Simulation summary

Crystal & Space group & Theory & Remark & Formation energy [eV per atom] & measured \\
\hline
Nb3Cl7 & Cmce & r2SCAN+rVV10//rev-vdW-DF2 & not checked against measurements & -1.60 & - \\
Ti2N & P4_2/mnm & PBEsol on r2SCAN geometries & - & -1.47 & formation enthalpy -397.4 kJ/mol (handbook value quoted as experimental) \\